CuAlCOCl4 (P-1) was studied in rVV10, where its volume per atom equals 22.9 Å3/atom. In experiments on it, the volume is 24.41 Å³/atom (298 K, diffraction).

Within PET-OMAD-S (machine-learned potential), Ga2AlPSb2 (Imm2) is found to have a volume per atom of 25.6 Å3/atom.

Within hybrid DFT (HSE06), rhombohedral ordered AlP0.4Sb0.6 (R3m) is found to have a volume per atom of 25.6 Å3/atom.

Within hybrid DFT (HSE06), hexagonal NbCuAg (P63/mmc) is found to have a volume per atom of 15.4 Å3/atom.

rhombohedral YAlCO (R-3m) was studied in MACE-MPA-0 (machine-learned potential), where its volume per atom equals 13.6 Å3/atom.

trigonal ordered Sn0.5Si0.5C3 (P3m1) was studied in GFN1-xTB (tight binding), where its volume per atom equals 8.8 Å3/atom.

Within TPSS, tetragonal PtCd3 (P4/mmm) is found to have a volume per atom of 19.2 Å3/atom.

Within PET-OMAD-S (machine-learned potential), orthorhombic ordered ZnS0.2Te0.8 (Imm2) is found to have a volume per atom of 26.0 Å3/atom.